Calculated properties

| Formula | Space group | Method | Remark | Energy of formation [eV per atom] | observed |
|---|---|---|---|---|---|
| Sc5Ge3 | P63/mcm | PBE0 | - | -0.92 | - |
| cubic sodium monosulfide | - | revPBE+D3 | - | -1.18 | formation enthalpy = -365 kJ/mol (298 K, thermochemical tables) |
| Hf3Ge2 | P4/mbm | OFR2 | - | -0.72 | - |
| Cs2ZnGe3S8 | P21/c | rev-vdW-DF2 | it relaxed far from the starting structure | -0.77 | - |
| disodium trititanate | P21/m | r2SCAN | - | -3.04 | formation enthalpy = -3.007 eV/atom (298 K, Kubaschewski's thermochemical tables) |
| iseite (Mn2Mo3O8) | - | rev-vdW-DF2 | - | -1.94 | - |
| NaV2O5 | Pmmn | RPBE | - | -2.25 | - |
| A15 Nb3Pb | Pm-3n | AM05 | - | 0.07 | formation enthalpy = -41.6 kJ/mol (high-temperature direct synthesis calorimetry) |
| BaEu2ZnO5 | Pnma | r2SCAN0 | - | -2.80 | - |
| rhodium monosilicide | P21/c | r2SCAN | - | -0.82 | RhSi (P213): formation enthalpy = -122.17 kJ/mol |
| BaV2O6·H2O | P212121 | PBE | - | -2.25 | - |
| Zr5Sn3 | P63/mcm | optB86b-vdW | - | -0.60 | formation enthalpy = -569.6 kJ/mol (direct synthesis calorimetry) |
| Lu5Sn3 | P63/mcm | HSE06+D3 | - | -0.86 | - |
| MgS | F-43m | rev-vdW-DF2 | - | -1.51 | MgS (Fm-3m): formation enthalpy = -351.6 kJ/mol, or -1.822 eV/atom (298 K) |
| tetragonal trinickel phosphide | - | r2SCANh | - | -0.45 | formation enthalpy = -220 kJ/mol |
| aluminium nitride | F-43m | vdW-DF-cx | - | -1.52 | AlN (hexagonal, P63mc): formation enthalpy = -318 kJ/mol, or -1.648 eV/atom (298 K) |
| HgF | I4/mmm | LAK | - | -1.37 | formation enthalpy = -485.34 kJ/mol for Hg2F2 (298 K) |
| Bi2Ga4O9 | Pbam | r2SCAN0 | - | -1.86 | - |
| heptachromium tricarbide | Pnma | r2SCAN+D4 | - | 0.04 | formation enthalpy = -149.2 kJ/mol (298 K, adiabatic oxygen combustion calorimetry) |
| rock-salt lithium chloride | - | PET-MAD (a learned potential that was trained on r2SCAN), at its own relaxed structure and not DFT's | - | -2.08 | formation enthalpy = -408.3 kJ/mol (at 298 K) |
| anhydrous beryllium sulfate | I-4 | MACE-MPA-0 (a learned potential that was trained on PBE), at its own relaxed structure and not DFT's | - | -1.77 | formation enthalpy = -2.0818 eV/atom (alpha) |
| monoclinic tungstia | P21/c | LAK | - | -2.42 | formation enthalpy = -842.9 kJ/mol |
| ZrGeTe4 | Cmc21 | revPBE | it relaxed far from the starting structure | -0.54 | - |
| B2 PdAl | Pm-3m | PBE | - | -0.86 | PdAl (phase not stated): formation enthalpy = -39 kcal/mol (298 K) |
| CeNi2Al3 | P6/mmm | r2SCANh | - | -0.66 | - |
| β-silver monoiodide | - | r2SCAN | - | -0.30 | formation enthalpy = -14.91 kcal/mol (iodargyrite, 298 K) |
| Na2SO3 | P-3 | PET-OMat (a learned potential that was trained on PBE), at its own relaxed structure and not DFT's | - | -1.68 | formation enthalpy = -1090 kJ/mol (trigonal, 298 K) |
| barium manganese arsenide | I4/mmm | PBE+D3 | - | -0.67 | - |
| Pb2NbO2(SeO3)2Cl | P21 | revPBE+D3 | D3 may have made this false | -1.40 | - |
| BaSn5 | P6/mmm | r2SCAN+D4 | - | -0.30 | - |
| cubic nickelous oxide | - | r2SCAN+U | - | -1.23 | formation enthalpy = -239.7 kJ/mol (rocksalt, 298 K) |
| h-terbium indate | - | optB86b-vdW | - | -2.74 | - |